DFT results

We ran HISS on Pt4 Ti3 (I4/mmm) and found that its volume per atom is 15.7 Å3/atom.

When La1 Sr4 (R-3m) is calculated with PET-OMAD-S (machine-learned potential), the volume per atom is 46.1 Å3/atom.

We ran WC on Sc6Si2TeSe3 (C2) (remark: doubtful: it includes the strain energy of another functional's geometry) and found that its alloy formation enthalpy from the Immm parent compounds Sc3SiSe2 and Sc3SiTe2 is 12.34 meV atom⁻¹.

In the lab, unstrained LaScO3 (Pnma) shows a band gap of 6.0 eV (onset of optical conductivity). When LaScO3 (R3c) (on the lattice of YScO3) is calculated with GW (G₀W₀@r2SCAN), the calculated band gap E_g is 6.62 eV.

When Cd2 N2 Sr1 (P-3m1) is calculated with DFT (PBEsol), the bulk modulus B_0 is 99 GPa.

We ran r2SCAN meta-GGA on LaAg2GeSi (I4mm) (+2.4% biaxial strain in the (001) plane, other dimensions held) and found that its mean nearest-neighbor separation is 2.685 Å, its d_min(Ge–first shell) is 2.417 Å and its maximum distance from Ge to its first-shell neighbors is 2.731 Å.

When Cl6 K1 Li1 Pd1 (P312) is calculated with r2SCAN+D3(BJ), the harmonic average of the effective mass of holes over crystal directions is 3.999 m_e.

When Rh1 Sr1 Zn1 (P4/nmm) is calculated with PET-MAD-S 1.6 (machine-learned potential), the E_form is -0.38 eV/atom.

We ran rev-vdW-DF2 on Mo2 Si3 Ti1 (Amm2) (+1.5% [010] uniaxial strain) and found that its volume per atom is 14.4 Å3/atom.

We ran SCAN+rVV10 on Cs2SiS3 (C2/m) (-1.5% uniaxial strain along [010]) and found that its volume per atom is 32.2 Å3/atom.

When C1 Hf1 N2 V3 (Imm2) is calculated with r2SCAN+SOC, the D(E) averaged from about 0.2 eV below to about 0.2 eV above E_F is 0.597 states/eV per atom.

We ran r2SCAN meta-GGA on Hf1 O4 Zn2 (Fd-3m) (remark: doubtful) and found that its harmonic average of the effective mass of holes over crystal directions is 1.683 m_e.

We ran r2SCAN meta-GGA on Br1 Ca1 I2 K1 (P1) and found that its calculated band gap E_g is 4.86 eV.

We ran optB88-vdW on Cu1 Rh2 Ta1 (P4/mmm) and found that its D(E) averaged from about 0.2 eV below to about 0.2 eV above E_F is 0.180 states/eV per atom and its average Fermi velocity is 5.313 10⁵ m/s.

When Au1 Ga2 Mg4 Pt3 (C2) is calculated with r2SCAN meta-GGA, the E_form is -0.74 eV/atom.

When In1 O4 W1 (P21/c) (-2.4% [100] uniaxial strain) is calculated with HSE06 hybrid DFT, the calculated band gap E_g is 0.00 eV.

We ran SevenNet-l3i5 (machine-learned potential) on Al3 Au2 Sc2 Zn1 (P-4m2) and found that its E_form is -0.55 eV/atom.

We ran r2SCAN meta-GGA on Mg3 O4 Zn1 (P4/nmm) ((001) in-plane biaxial strain of -0.75%) and found that its lattice thermal conductivity (κ_xx + κ_yy + κ_zz)/3 at room temperature is 21.69 W/mK, its basal-plane (⊥ c) lattice thermal conductivity at room temperature is 24.47 W/mK, its c-axis lattice thermal conductivity at room temperature is 16.12 W/mK and its orientation-averaged phonon thermal conductivity at room temperature for isotopically pure material is 22.61 W/mK.

When Mo1 Ru2 W3 (Cmmm) is calculated with HISS, the lowest zone-center optical phonon frequency (negative if imaginary) is -73.47 cm-1.

We ran vdW-DF-C09 on As1 Ba3 H3 Mg3 Sb2 (R3) (remark: without LO-TO splitting) and found that its highest-frequency Γ mode without LO–TO splitting is 961 cm-1.

When Al2 Ga1 P3 (P3m1) (at 1 GPa) is calculated with r2SCAN meta-GGA (remark: without LO-TO splitting), the highest-frequency Γ mode without LO–TO splitting is 458 cm-1.

We ran DFT (PBEsol) on WAl (Fd-3m) and found that its intrinsic resistivity at 300 K is 26.1 micro-ohm cm.

When ScAgMo2O8 (I-4m2) (at 7.5 GPa) is calculated with DFT (PBEsol), the lowest zone-center optical phonon frequency (negative if imaginary) is -64.83 cm-1.

We ran EAM (force field) on beta1-Cu3Al (+2% [001] uniaxial strain) and found that its E(ε) − E(0) is 0.054 meV atom⁻¹ and its uniaxial stress σ (positive in tension) is -0.002 GPa.

When Ag2 As2 Ba1 Ca1 (P-3m1) is calculated with HSE06 hybrid DFT, the E_form is -0.89 eV/atom.

We ran r2SCAN meta-GGA on Co2 Ni1 W1 (P4/mmm) and found that its E_form is 0.12 eV/atom.

When Al3 V1 Zr2 (R-3m) (-2.4% [0001] uniaxial strain) is calculated with HSE06 hybrid DFT, the net magnetization is 0.31 μB/atom.

When FeIr2Rh (I-4m2) (at 4 GPa) is calculated with PBEsol+DMFT, the calculated band gap E_g is 0.00 eV.

We ran HSE06 hybrid DFT on Br2 Ca4 S1 Te1 (P2/m) and found that its volume per atom is 27.7 Å3/atom.

We ran DFT (PBEsol) on Ga1 Mn4 Si4 Zn3 (Amm2) (remark: without LO-TO splitting) and found that its highest-frequency Γ mode without LO–TO splitting is 388 cm-1.

We ran r2SCAN meta-GGA on Al3 Ba1 Si1 (I4mm) and found that its volume per atom is 22.5 Å3/atom.

When Cu2 Ga2 Mg1 Y1 (P-3m1) (constrained to the MgYIr2Ga2 lattice) is calculated with HSE06 hybrid DFT, the D(E) averaged from about 0.2 eV below to about 0.2 eV above E_F is 0.403 states/eV per atom.